EuO (europium monoxide) [Fm-3m, no. 225] by vdW-DF2 => cell length a 5.182 Å; vs observed: a = 5.141 Å (rock salt, undoped, insulating)
B2 RuGa [Pm-3m, no. 221] by rVV10 => cell length a 3.052 Å; vs observed: a = 3.01 Å (CsCl type)
RbCuZrS3 [Cmcm, no. 63] by revPBE => cell length a 3.816 Å, unit-cell parameter b 15.293 Å, c-axis length 9.925 Å; vs observed: a = 3.76 Å (single crystal, 293 K, single-crystal X-ray diffraction, on the paper's own axes)
α-BaZn2As2 [Pnma, no. 62] by r2SCAN+D3 => cell length a 9.944 Å, unit-cell parameter b 4.219 Å, c-axis length 10.816 Å; vs observed: a = 10.01, b = 4.246, c = 10.91 Å (diffraction, on the paper's own axes)
olivine lithium iron phosphate by vdW-DF2 => cell length a 10.574 Å, unit-cell parameter b 6.097 Å, c-axis length 4.779 Å; vs observed: a = 10.337, b = 6.011, c = 4.695 Å (olivine, Pnma setting, X-ray powder diffraction, on the paper's own axes)
Ce8Sb2S15 [I41cd, no. 110] by DFT-LDA => cell length a 15.253 Å, c-axis length 19.091 Å; vs observed: a = 15.66, c = 19.68 Å (tetragonal)
Cs2ZnSn3Se8 [P212121, no. 19] by revPBE+D3 => cell length a 7.814 Å, unit-cell parameter b 12.400 Å, c-axis length 18.351 Å; vs observed: a = 7.815, b = 12.653, c = 18.375 Å (293 K, diffraction, on the paper's own axes)
Ba3ThSe7 [Imm2, no. 44] by DFT-LDA => cell length a 5.711 Å, unit-cell parameter b 12.244 Å, c-axis length 9.322 Å